{"formula": "SnRuAs₂", "sg": "No. 160", "case": "P = 2 GPa", "xc": "TPSS", "mean atomic volume [Å³ per atom]": 24}
{"formula": "Zr2PtNiSn2", "sg": "R3m", "xc": "DFT (PBE)", "mean atomic volume [Å³ per atom]": 21}
{"formula": "HFeSe₂", "sg": "No. 58", "xc": "PET-OMat-S (machine-learned potential)", "mean atomic volume [Å³ per atom]": 14}
{"formula": "NiAs", "sg": "No. 36", "measured": "volume = 14.27 Å³/atom (diffraction)", "xc": "DFT (PBEsol)", "mean atomic volume [Å³ per atom]": 14}
{"formula": "HfAgGe", "sg": "No. 189", "case": "P = 2 GPa", "xc": "LAK", "mean atomic volume [Å³ per atom]": 18}
{"formula": "Y2O3", "sg": "P21/m", "case": "-0.75% biaxial strain in the (010) plane", "measured": "unstrained Y2O3 (Ia-3): volume = 14.87 Å³/atom (diffraction)", "xc": "DFT (PBEsol)", "mean atomic volume [Å³ per atom]": 13}
{"formula": "Ge5Si3", "sg": "P3m1", "case": "+3.6% uniaxial strain along [1-100]", "xc": "Tersoff (force field)", "mean atomic volume [Å³ per atom]": 22}
{"formula": "InGaAlN₃", "sg": "No. 156", "xc": "DFT (PBEsol)", "mean atomic volume [Å³ per atom]": 12}
{"formula": "B4 MgO", "measured": "MgO (Fm-3m): volume = 9.34 Å³/atom (diffraction)", "xc": "DFT (PBE)", "mean atomic volume [Å³ per atom]": 12}
{"formula": "InGaAlP₃", "sg": "No. 156", "case": "under biaxial strain of -3% in the (0001) plane", "xc": "PET-OMat-S (machine-learned potential)", "mean atomic volume [Å³ per atom]": 22}
{"formula": "spinel Sc₂MnS₄", "case": "under uniaxial strain of -0.8% in the [001] direction", "measured": "unstrained Sc2MnS4 (Fd-3m): volume = 21.30 Å³/atom (diffraction)", "xc": "DFT (PBE)", "mean atomic volume [Å³ per atom]": 21}
{"formula": "Hg2TiSe4", "sg": "I-4", "xc": "DFT (LDA)", "mean atomic volume [Å³ per atom]": 25}
{"formula": "PdAuSn2", "sg": "P-3m1", "xc": "DFT (PBE)", "mean atomic volume [Å³ per atom]": 22}
{"formula": "SnGeTe2", "sg": "R-3m", "xc": "MACE-MPA-0 (machine-learned potential)", "mean atomic volume [Å³ per atom]": 30}
{"formula": "SrMnBi₂", "sg": "No. 129", "measured": "SrMnBi2 (I4/mmm): volume = 30.32 Å³/atom (diffraction)", "xc": "DFT (PBE)", "mean atomic volume [Å³ per atom]": 31}
{"formula": "SnO2", "sg": "P3221", "measured": "SnO2 (P42/mnm): volume = 11.91 Å³/atom (diffraction)", "xc": "DFT (PBE)", "mean atomic volume [Å³ per atom]": 18}
{"formula": "MgCoO₂", "sg": "No. 47", "case": "under biaxial strain of +1% in the (100) plane", "xc": "DFT (LDA)", "mean atomic volume [Å³ per atom]": 9}
{"formula": "Hf₂ZrAl", "sg": "No. 25", "case": "under biaxial strain of +1.6% in the (010) plane", "xc": "DFT (PBEsol)", "mean atomic volume [Å³ per atom]": 21}
{"formula": "tetragonal BaO₂", "sg": "No. 139", "measured": "volume = 16.52 Å³/atom (diffraction)", "xc": "DFT (PBE)", "mean atomic volume [Å³ per atom]": 17}
{"formula": "Ti₅V₂C₂N₅", "sg": "No. 160", "xc": "DFT (PBE)", "mean atomic volume [Å³ per atom]": 9}
{"formula": "Cs4BiNbI12", "sg": "R-3m", "xc": "PET-OMat-S (machine-learned potential)", "mean atomic volume [Å³ per atom]": 50}
{"formula": "Ga3As2Sb", "sg": "P3m1", "case": "-1% biaxial strain in the (0001) plane", "xc": "PET-MAD-S 1.6 (machine-learned potential)", "mean atomic volume [Å³ per atom]": 24}
{"formula": "gray As", "sg": "R-3m", "case": "-1.2% uniaxial strain along [1-100]", "measured": "unstrained As (R-3m): volume = 21.33 Å³/atom (78 K, diffraction)", "xc": "PBE+D3(BJ)", "mean atomic volume [Å³ per atom]": 21}
{"formula": "CaSrZr₂O₆", "sg": "No. 123", "case": "P = 5 GPa", "xc": "DFT (PBEsol)", "mean atomic volume [Å³ per atom]": 14}